DFT-LDA predicts that MgCuAs [P3m1] has a DOS near EF (about ±0.2 eV) of 0.115 states/eV per atom.
DFT (PBEsol) predicts that Ca2Pb2TeS3 [I4/mmm] (remark: doubtful) has an average high-frequency dielectric constant of 11.34 and a mean long-wavelength refractive index of 3.368.
PET-MAD-S 1.6 (machine-learned potential) predicts that a (110)-oriented surface of La3ScZn4 [P4/mmm] (t_film = 9.8 Å) has a surface energy γ of 0.88 J m⁻².
DFT (PBEsol) predicts that substitutional P on the Se site (PSe) (site 2 of 3) in Cd3Se2Te [Fdd2] (site fraction 1/8) has a substitution energy E_sub of 1.86 eV.
HISS predicts that an isolated sheet of HfSnPtSe6 [R3] (2 ML) has an ionization potential of 6.54 eV.
DFT (PBEsol) gives the (11-20) surface of Y2CF2 [P-3m1] (7.3 Å film) an ionization potential of 3.04 eV.
r2SCAN meta-GGA gives the (11-20) surface of Ta3TiC4 [R-3m] (4.7 Å film) a ⟨dNN⟩ of 2.148 Å, a vertical distance between the film's topmost and bottommost nuclei of 3.212 Å and a shortest interatomic distance of 2.091 Å.
MACE-MPA-0 (machine-learned potential) predicts that Sc7Ga5Ge6O30 [P1] has a transverse elastic wave velocity in the polycrystal of 3.611 km/s and a ΘD (elastic) of 519.4 K.
r2SCAN meta-GGA gives the neutral H interstitial (H_i) in CoPd9Cu2 [P4/mmm] (supercell of 48 atoms) (remark: not the ground state) a maximum atomic displacement in the host lattice of 0.029 Å.
vdW-DF2 predicts that a neutral missing Sb atom (VSb) in Na3Mn2SbO6 [C2/m] (supercell of 48 atoms) has a M_tot per cell of 1 μ_B and a largest single-site spin moment (m_max) of 4.395 μ_B.
r2SCAN meta-GGA predicts that a (10-10)-oriented surface of Sc3Pd2Ni [P-3m1] (t_film = 3.9 Å) has a workfunction of 2.87 eV.
r2SCAN meta-GGA predicts that Nb9Pd25Au2 [Cm] (close pair) (remark: doubtful: the reference from which the result counts may be unsound) has an E(pair) − E(isolated defects) of 0.098 eV.
r2SCAN+D3(BJ) predicts that neutral interstitial Ca (Ca_i) in Ca2CdI6 [P-31m] (supercell of 27 atoms) (remark: doubtful: the moment doesn't fit the electron count, so bands are partly filled on this k-mesh) has a M_tot per cell of 1.25 μ_B and a largest single-site spin moment (m_max) of 0.186 μ_B.
mBEEF predicts that V3W5 [Im-3m] has a DOS near EF (about ±0.4 eV) of 0.629 states/eV per atom.
r2SCAN meta-GGA predicts that substitutional Se on the S site (SeS) in MgZn3STe3 [Amm2] (site fraction 1/4) has a substitution energy E_sub of -0.07 eV.
r2SCAN meta-GGA gives a (100)-oriented surface of GeSi3 [P-4m2] (hydrogen-terminated film, 5.8 Å thick) an E_vac − E_CBM of 3.23 eV.
r2SCAN meta-GGA predicts that substitutional Sc on the Nb site (ScNb) in A15 Nb3Te (site fraction 1/24) has a unit-cell parameter a of 5.277 Å, a mean distance between the dopant and its 14 nearest neighbours of 3.075 Å and a relative change in volume per atom of 0.487 %.
HSE06 hybrid DFT predicts that a neutral missing La atom (VLa) (site 1 of 2) in La2ScZrAs4 [P2/m] (vs. pure elements, 32 atoms/cell) (remark: doubtful: it includes the strain energy of another functional's geometry) has a formation enthalpy of 4.59 eV.
DFT (PBEsol) gives substitutional N on the Se site (NSe) (6-fold site) in Ti3Se4 [P6_3/m] (6.25% N substitution) a DOS near EF (about ±0.4 eV) of 0.568 states/eV per atom.
DFT (PBEsol) predicts that a neutral missing Ti atom (VTi) (site 2 of 3) in Ti4Ni2P3 [Amm2] (supercell of 36 atoms) has a DOS near EF (about ±0.4 eV) of 0.648 states/eV per atom.
SCAN gives Cl substituting for O in ScInO3 [R-3] (16.7% Cl) (remark: doubtful: the moment doesn't fit the electron count, so bands are partly filled on this k-mesh) a M_tot per cell of 0.814 μ_B and a largest single-site spin moment (m_max) of 0.299 μ_B.
HSE06 hybrid DFT predicts that Sb substituting for Ge (site 6 of 8) in Ge8SSe5Te2 [Pm] (1 in 16) has a computed largest eigenvalue gap in the neighborhood of the Fermi level of 0.602 eV and a computed energy gap between occupied and unoccupied states of 0.000 eV.
optPBE-vdW predicts that a (110)-oriented surface of Ag2GeSbS4 [Pmn2_1] (t_film = 10.3 Å) has a computed smallest valence-to-conduction band gap at the same k-point of 1.642 eV.
In the lab, RuGa2 (Fddd) shows a formation enthalpy of -123 kJ/mol (give or take 0.017, by direct synthesis calorimetry). r2SCAN meta-GGA predicts that RuGa2 [Fddd] has a heat of formation of -0.44 eV/atom.
DFT (PBEsol) gives Ir substituting for V (12-fold site) in V3B2 [P4/mbm] (1 in 18) a DOS near EF (about ±0.4 eV) of 0.431 states/eV per atom.
HSE06 hybrid DFT predicts that Ta substituting for Mo in ZrMo2O8 [C2/m] (1 in 8) (remark: doubtful: it includes the strain energy of another functional's geometry) has a substitution energy E_sub of -1.19 eV.
r2SCAN meta-GGA gives neutral interstitial Fe (Fe_i) in CaFeOSe [Pnma] (supercell of 32 atoms) a M_tot per cell of 2 μ_B and a largest single-site spin moment (m_max) of 3.281 μ_B.
r2SCAN+rVV10 predicts that MnPd5 [C2/m] (remark: not the ground state) has a heat of formation of -0.26 eV/atom.
EV93 gives the (010) surface of Au6Ag2Ge [Cmmm] (7.0 Å film) a DOS near EF (about ±0.2 eV) of 0.367 states/eV per atom.
PBEsol+DMFT predicts that an isolated sheet of Ni2AsSe2 [P6_3/mmc] (2 ML) has a computed energy band gap of 0.00 eV.
HSE06@PBE gives InGaAl2N4 [I-4] a computed largest eigenvalue gap in the neighborhood of the Fermi level of 3.301 eV and a computed energy gap between occupied and unoccupied states of 3.301 eV.
TASK predicts that the (10-10) surface of NaSrBi [P-62m] (14.4 Å film) has an ionization potential of 2.71 eV.